Calculated properties

optB86b-vdW run on orthorhombic NiPSe [Pmn21] finished: N(E) within ~0.2 eV of EF = 0.561 states/eV per atom
SevenNet-l3i5 (machine-learned potential) run on tetragonal NbPdAl [I4mm] finished: lowest Γ-point phonon frequency excluding acoustic modes (imaginary reported as negative) = 113.4 1/cm
MACE-MPA-0 (machine-learned potential) run on monoclinic NaSbTi2O6 [C2/m] (remark: without LO-TO splitting) finished: highest optical phonon frequency at Γ = 783 1/cm
HSE06 run on LaPtTe [P-6m2] finished: calculated band gap = 0.0 eV
r²SCAN+SOC run on zinc-blende mercury telluride, (001)-plane biaxial strain: -4.5%, cell clamped out of plane finished: calculated band gap = 0.0 eV; vs lab value: unstrained HgTe (F-43m): band gap = 0.0 eV (300 K)
PBEsol run on rhombohedral SrPbCl4 [R-3m], superlattice, 1/1 stacking finished: enthalpy of formation = -1.9 eV per atom
HSE06 run on tetragonal LaAgIn5 [P4/mmm] finished: C33 = 90.17 GPa, C44 = 20.34 GPa, Poisson's ratio (Voigt–Reuss–Hill average) = 0.308, longitudinal sound speed in the polycrystalline material = 3.359 km s⁻¹, polycrystalline transverse sound velocity = 1.770 km s⁻¹, Debye temperature (elastic) = 199.1 K
PBEsol run on L12 Au3Cu, uniaxial [111] strain of -3% (remark: without LO-TO splitting) finished: highest optical phonon frequency at Γ = 176 1/cm
HSE06 run on tetragonal Nb2RuNi [P4/mmm] finished: N(E) within ~0.2 eV of EF = 0.709 states/eV per atom, mean Fermi velocity ⟨vF⟩ = 5.908 10⁵ m/s
PBEsol run on BaSrSeTe [R3m] finished: calculated minimum vertical band gap = 2.030 eV
MACE-MPA-0 (machine-learned potential) run on NaAlPb2O6 [R3], on the lattice of NaFePb2O6 (remark: without LO-TO splitting) finished: highest optical phonon frequency at Γ = 566 1/cm
r2SCAN run on orthorhombic K2InLiTeSe [I212121], in the unit cell of K2NaLiTeSe finished: N(E) within ~0.4 eV of EF = 0.154 states/eV per atom
PET-OMAD-S (machine-learned potential) run on rock-salt MgSe [Fm-3m] finished: V/N = 20 Å^3/atom
HSE06 run on trigonal cesium zirconium chloride (Cs2ZrCl6) [P-3m1], uniaxially strained by +1.5% along [1-100], zero transverse strain finished: calculated band gap = 5.0 eV; vs lab value: Cs2ZrCl6 (Fm-3m): optical gap = 4.77 eV (nanostructure, UV-visible absorption onset)
OFR2 run on tetragonal Ba2SrCa [P4mm] finished: N(E) within ~0.2 eV of EF = 1.266 states/eV per atom, mean Fermi velocity ⟨vF⟩ = 2.036 10⁵ m/s
PBEsol run on orthorhombic V5Pt [Cmmm] finished: bulk modulus B0 = 224 GPa
r2SCAN run on monoclinic Ga4PNAs2 [Pm] finished: V/N = 19 Å^3/atom
PBEsol run on Ti2TaAlC2 [P63mc] finished: bulk modulus B0 = 187 GPa
LDA run on L12 Cu3Al finished: calculated band gap = 0.0 eV
optB88-vdW+U run on triclinic AgCuGa2SeSTe2 [P1] finished: me* = 0.07 m_e
PET-MAD-S 1.6 (machine-learned potential) run on tetragonal Ru2CuAl3 [P4/mmm] finished: V/N = 13 Å^3/atom
PET-MAD-S 1.6+D3(BJ) (machine-learned potential) run on monoclinic Sr3CaSe8 [P2] finished: lowest Γ-point phonon frequency excluding acoustic modes (imaginary reported as negative) = 52.26 1/cm
PET-OMAD-S (machine-learned potential) run on trigonal TaV2SiC4 [P3m1] (remark: without LO-TO splitting) finished: highest optical phonon frequency at Γ = 760 1/cm
HSE06 run on triclinic Ag2CuSbO4 [P1] (remark: doubtful: it includes the strain energy of another functional's geometry) finished: enthalpy of formation = -0.5 eV per atom